First-principles data

body-centered cubic vanadium metal by MS2 → spin moment of V 0.00 μB
potassium monoferrite in Pbca by HSE06+D3 → formation energy -1.8 eV per atom [observed: formation enthalpy = -691 kJ/mol (298 K, thermochemical tables)]
HgF2 in Fm-3m by r2SCAN → computed band gap 1.5 eV
KV2O4(IO3)3 in Ima2, single point on the r2SCAN geometry by HISS → computed band gap 3.3 eV
α-cobalt(II) orthosilicate by B3LYP → spin moment of Co 2.62 μB [observed: ordered moment = 3.35 μB (single crystal, for Co, 2.5 K, Co2 (4c) site, neutron diffraction)]
fluorite cerium(IV) oxide by revPBE → volume 14 Å³ per atom [observed: volume = 13.20 Å³/atom (diffraction)]
sulfate of potash in Pnma by HSEsol (remark: the highest polar mode's) → TO phonon at Γ 1206 cm⁻¹
ZnSO4·7H2O in P212121 by PBE+D3 → lattice constant a 6.690 Å, lattice constant b 11.852 Å, lattice constant c 12.027 Å
α-lithia, single point on the r2SCAN geometry by AFQMC, under hydrostatic pressure (remark: in a supercell of 12 atoms, carried to the infinite crystal by the RPA) → bulk modulus 88 GPa [observed: bulk modulus = 82 GPa (300 K, from elastic constants by inelastic neutron scattering)]
marshite (cuprous iodide) by MACE-MPA-0 (a learned potential that was trained on PBE), at its own relaxed structure and not DFT's → formation energy -0.2 eV per atom [observed: formation enthalpy = -0.351 eV/atom (marshite, 298 K)]
zincblende aluminium phosphide by r2SCANh → formation energy -0.8 eV per atom [observed: formation enthalpy = -39.3 kcal/mol (298 K)]
C15 ScAl2 in Fd-3m, single point on the r2SCAN geometry by RPA → cohesive energy 3.96 eV per atom
Fe2TiO4 in Imma by revPBE → net magnetic moment 0.0 μB per atom [observed: Fe2TiO4 (spinel, Fd-3m): saturation moment per atom = 0.0514 μB]
orthorhombic perovskite strontium zirconium oxide in Pnma by vdW-DF3-opt2 → volume 14 Å³ per atom [observed: volume = 13.79 Å³/atom (diffraction)]
cubic indium(III) phosphide in F-43m by r2SCAN+D4 → TO phonon at Γ 300 cm⁻¹ [observed: zone-centre TO phonon = 303.7 cm⁻¹ (300 K, undoped semi-insulating, Raman scattering)]
paraelectric antimony sulfide iodide by rev-vdW-DF2 → lattice constant a 8.543 Å, lattice constant b 4.089 Å, lattice constant c 10.272 Å [observed: a = 8.533, b = 4.104, c = 10.142 Å (powder, 300 K, synchrotron XRD, on the paper's own axes)]
Sr2CuO2Br2 in I4/mmm by revPBE+D3 → formation energy -1.9 eV per atom
B2 RhGa in Pm-3m by revTPSS → formation energy -0.8 eV per atom [observed: formation enthalpy = -146.4 kJ/mol, or -0.7587 eV/atom (powder, high-temperature direct synthesis calorimetry)]
Ca3Al2Si3O12 garnet by vdW-DF2 → volume 11 Å³ per atom [observed: volume = 10.38 Å³/atom (205 K, diffraction)]
PdPb2 in I4/mcm by vdW-DF-cx → lattice constant a 6.905 Å, lattice constant c 5.810 Å [observed: a = 6.863, c = 5.84 Å (powder XRD)]
kyawthuite (BiSbO4) in C2/c by vdW-DF-cx → lattice constant a 12.022 Å, lattice constant b 4.949 Å, lattice constant c 5.475 Å, cell angle β 106.50 degrees [observed: b = 4.889 Å (powder XRD, on the paper's own axes)]
zincblende gallium(III) nitride in F-43m by vdW-DF2 → computed least direct gap 1.17 eV [observed: band gap = 3.3 eV (cubic)]
Sr5Nb4O15 in P-3c1, on the r2SCAN+rVV10 structure by r2SCAN → electronic permittivity 4.51
fluorite-type barium difluoride, single point on the r2SCAN geometry by r2SCAN with spin-orbit coupling, by independent particles and with the shift to HSE06's gap, at 589 nm → refractive index 1.51, birefringence 0.000 [observed: refractive index = 1.47 (nominal over transparency range)]
monocalcium gallate in Pna21 by PBEsol → electronic permittivity 3.59
C15 YFe2 in Fd-3m by HSE06+D3 → formation energy 0.1 eV per atom
Gd5Si3 in P63/mcm by revPBE+D3 → lattice constant a 8.463 Å, lattice constant c 6.193 Å [observed: a = 8.51 Å]
Pb5(PO4)3Cl in P63/m by PBE0 → electronic permittivity 3.85
zincblende zinc telluride by rev-vdW-DF2 → volume 29 Å³ per atom [observed: volume = 28.22 Å³/atom (diffraction)]
MnP-type nickel monosilicide by vdW-DF-cx → volume 12 Å³ per atom [observed: volume = 12.15 Å³/atom (diffraction)]
BiCu3S3 in P212121 by HSEsol → lattice constant a 6.620 Å, lattice constant b 7.675 Å, lattice constant c 10.345 Å [observed: a = 6.706 Å (300 K, powder XRD, on the paper's own axes)]
Fe2SiO4 in Pnma by HSEsol → volume 11 Å³ per atom [observed: volume = 10.96 Å³/atom (296 K, diffraction)]